formula & space group & system & functional & result & experiment \\
\hline
RbSrIrH6 & F-43m & on the lattice of CsSrIrH6 & PBEsol & lowest optical phonon at the zone centre (negative if imaginary) 72.93 cm⁻¹; mean electronic relative permittivity 3.477; long-wavelength refractive index (mean over directions) 1.865; birefringence (extraordinary less ordinary index) 0.000 & - \\
ScInAuAl & #47 & - & HSE06 & lowest optical phonon at the zone centre (negative if imaginary) 51.62 cm⁻¹ & - \\
ordered Hf0.75Ti0.25Ir & #44 & - & HSE06 & lowest optical phonon at the zone centre (negative if imaginary) 42.67 cm⁻¹ & - \\
ordered W0.75Mo0.25Se0.5Te1.5 & #156 & +2.4% uniaxial strain parallel to [1-100] & r²SCAN+rVV10 & lowest optical phonon at the zone centre (negative if imaginary) 15.04 cm⁻¹ & - \\
ordered W0.25Mo0.75 & #71 & - & EAM (force field) & lowest optical phonon at the zone centre (negative if imaginary) 146.1 cm⁻¹ & - \\
fluorite-type SrCl2 & Fm-3m & -1.5% biaxial strain in the (001) plane & PBEsol & lowest optical phonon at the zone centre (negative if imaginary) 148.9 cm⁻¹; mean lattice thermal conductivity at 300 K 3.336 W/(m K); lattice thermal conductivity across the c axis at 300 K 3.400 W/(m K); lattice thermal conductivity along the c axis at 300 K 3.209 W/(m K); mean lattice thermal conductivity at 300 K with a single isotope of each element 3.366 W/(m K) & unstrained SrCl2 (Fm-3m): thermal conductivity = 2.3 W/(m K) (300 K), thermal conductivity = 2.2074 W/(m K) (ceramic, 299.01 K, 99% dense, hot pressed with 3 vol% TiO2, corrected for radiation and TiO2, radial heat flow) \\
ZrGaIn2 & #139 & - & r2SCAN & lowest optical phonon at the zone centre (negative if imaginary) 86.68 cm⁻¹ & - \\
Cu2HgPbS4 & #121 & with the lattice vectors of Cu2HgGeS4 & PBEsol & lowest optical phonon at the zone centre (negative if imaginary) 20.52 cm⁻¹ & - \\